Calculated properties

formula & space group & system & functional & result & expt. \\
\hline
rubidium fluoride (RbF) & Fm$\bar{3}$m, #225 & uniaxially strained by -1% along [110] & DFT-LDA & mass density 4.258 g/cm³; mean nearest-neighbor separation 2.729 Å; shortest F–neighbor distance in the first coordination shell 2.729 Å; longest F–neighbour distance in the first coordination sphere 2.735 Å; mean strain normal to the load axis 0.352 % & unstrained RbF (rock salt, Fm-3m): density = 3.843 g/cm³ (polycrystal) \\
HfMoS4 & P2/m & - & PBE+D3(BJ) & mass density 5.963 g/cm³; mean nearest-neighbor separation 2.450 Å; unit-cell parameter a 5.690 Å; lattice constant b 3.365 Å; cell length c 5.857 Å; conventional-cell β 90.33 degrees & - \\
Al$_{4}$Ga$_{4}$N$_{7}$Sb & Cm, #8 & - & GGA-PBEsol & mass density 5.025 g/cm³; mean nearest-neighbor separation 1.951 Å; unit-cell parameter a 22.57 Å; lattice constant b 3.196 Å; cell length c 5.742 Å; conventional-cell β 104.5 degrees & - \\
SrCo2As2 & I4/mmm & - & r2SCAN meta-GGA & mass density 6.517 g/cm³; mean nearest-neighbor separation 2.503 Å; unit-cell parameter a 3.991 Å; cell length c 11.37 Å; mean distance between the strontium site and the 20 closest atoms 3.502 Å & a = 3.947, c = 11.773 Å (ThCr2Si2-type body-centred tetragonal, diffraction) \\
Re2S3Te & P3m1 & - & PBE+D3(BJ) & mass density 8.916 g/cm³; mean nearest-neighbor separation 2.442 Å; unit-cell parameter a 3.220 Å; cell length c 12.36 Å; mean distance between the rhenium site and the 6 closest atoms 2.479 Å & - \\
Ni$_{3}$Ir$_{3}$Mn$_{2}$ & P4mm, #99 & - & GGA-PBEsol & mass density 14.68 g/cm³; mean nearest-neighbor separation 2.519 Å; unit-cell parameter a 3.718 Å; cell length c 7.057 Å; mean distance between the iridium site and the 12 closest atoms 2.616 Å & - \\
TiZnCu$_{2}$S$_{4}$ & I$\bar{4}$, #82 & - & GGA-PBE & mass density 3.970 g/cm³; mean nearest-neighbor separation 2.315 Å; unit-cell parameter a 5.363 Å; cell length c 10.72 Å; mean distance between the titanium site and the 4 closest atoms 2.308 Å & - \\
In$_{6}$AsSb$_{5}$ & Pm, #6 & - & GGA-PBEsol & mass density 5.665 g/cm³; mean nearest-neighbor separation 2.760 Å; unit-cell parameter a 7.896 Å; lattice constant b 4.564 Å; cell length c 11.16 Å; conventional-cell β 90.06 degrees & - \\
CuZrTa & I4mm, #107 & - & GGA-PBEsol & mass density 10.99 g/cm³; mean nearest-neighbor separation 2.766 Å; unit-cell parameter a 2.878 Å; cell length c 12.24 Å; mean distance between the tantalum site and the 13 closest atoms 2.962 Å & - \\
MoTiSnSe$_{6}$ & P3m1, #156 & - & rev-vdW-DF2 & mass density 6.016 g/cm³; mean nearest-neighbor separation 2.614 Å; unit-cell parameter a 3.590 Å; cell length c 18.20 Å; mean distance between the titanium site and the 6 closest atoms 2.572 Å & - \\
NiAgAsI & R3m, #160 & - & GGA-PBE & mass density 6.830 g/cm³; mean nearest-neighbor separation 2.596 Å; unit-cell parameter a 3.799 Å; cell length c 21.49 Å; mean distance between the iodine site and the 4 closest atoms 2.734 Å & - \\
SbY$_{3}$O$_{6}$ & R3, #146 & - & GGA-PBEsol & mass density 5.567 g/cm³; mean nearest-neighbor separation 2.210 Å; unit-cell parameter a 5.840 Å; cell length c 14.68 Å; mean distance between the yttrium site and the 6 closest atoms 2.277 Å & - \\
BN & F-43m & -0.8% biaxial strain in the (001) plane & GGA-PBE & mass density 3.507 g/cm³; mean nearest-neighbor separation 1.563 Å; shortest N–neighbor distance in the first coordination shell 1.563 Å; longest N–neighbour distance in the first coordination sphere 1.563 Å; (001) out-of-plane strain 0.343 % & unstrained BN (cubic (cBN), F-43m): density = 3.43 g/cm³ (293 K) \\
Zn$_{3}$SnO$_{4}$ & P3m1, #156 & - & GGA-PBEsol & mass density 5.952 g/cm³; mean nearest-neighbor separation 2.007 Å; unit-cell parameter a 3.275 Å; cell length c 11.38 Å; mean distance between the tin site and the 4 closest atoms 2.314 Å & - \\
Al$_{2}$W & Cmmm, #65 & - & DFT-LDA & mass density 8.971 g/cm³; mean nearest-neighbor separation 2.641 Å; unit-cell parameter a 3.652 Å; lattice constant b 11.73 Å; cell length c 4.111 Å; mean distance between the tungsten site and the 12 closest atoms 2.757 Å & - \\
3C-SiC & F-43m & -0.5% uniaxial strain along [001] & GGA-PBE & mass density 3.179 g/cm³; mean nearest-neighbor separation 1.895 Å; shortest C–neighbor distance in the first coordination shell 1.895 Å; longest C–neighbour distance in the first coordination sphere 1.895 Å; mean strain normal to the load axis 0.126 % & unstrained SiC (3C, F-43m): density = 3.21 g/cm³ \\
La2TiFeO6 & P4/mmm & - & GGA-PBEsol & mass density 6.963 g/cm³; mean nearest-neighbor separation 2.056 Å; unit-cell parameter a 3.869 Å; cell length c 7.608 Å; mean distance between the iron site and the 6 closest atoms 1.919 Å & - \\
Ga$_{2}$ScN$_{3}$ & Cm, #8 & - & GGA-PBEsol & mass density 5.093 g/cm³; mean nearest-neighbor separation 1.966 Å; unit-cell parameter a 11.94 Å; lattice constant b 3.288 Å; cell length c 7.750 Å; conventional-cell β 104.0 degrees & - \\
tungsten diphosphide (WP$_{2}$) & I4/mmm, #139 & - & PBE+D3(BJ) & mass density 10.23 g/cm³; mean nearest-neighbor separation 2.580 Å; unit-cell parameter a 3.198 Å; cell length c 7.800 Å; mean distance between the phosphorus site and the 4 closest atoms 2.587 Å & WP2 (phase not stated): density = 9.17 g/cm³ (X-ray) \\
TaWCo6 & P-6m2 & - & r2SCAN meta-GGA & mass density 13.04 g/cm³; mean nearest-neighbor separation 2.460 Å; unit-cell parameter a 5.087 Å; cell length c 4.084 Å; mean distance between the tungsten site and the 12 closest atoms 2.544 Å & - \\
TiWS$_{2}$Te$_{2}$ & P$\bar{6}$m2, #187 & - & rVV10 & mass density 6.786 g/cm³; mean nearest-neighbor separation 2.637 Å; unit-cell parameter a 3.360 Å; cell length c 13.79 Å; mean distance between the titanium site and the 6 closest atoms 2.799 Å & - \\
Hg$_{5}$MgS$_{3}$Se$_{3}$ & Pm, #6 & - & GGA-PBEsol & mass density 7.047 g/cm³; mean nearest-neighbor separation 2.546 Å; unit-cell parameter a 7.314 Å; lattice constant b 4.235 Å; cell length c 10.35 Å; conventional-cell β 90.12 degrees & - \\
SnIn$_{3}$ & Cm, #8 & - & GGA-PBEsol & mass density 6.677 g/cm³; mean nearest-neighbor separation 2.857 Å; unit-cell parameter a 8.422 Å; lattice constant b 5.524 Å; cell length c 4.952 Å; conventional-cell β 90.33 degrees & - \\
InScYN$_{3}$ & I4mm, #107 & - & GGA-PBEsol & mass density 6.311 g/cm³; mean nearest-neighbor separation 2.251 Å; unit-cell parameter a 3.304 Å; cell length c 14.01 Å; mean distance between the indium site and the 6 closest atoms 2.357 Å & - \\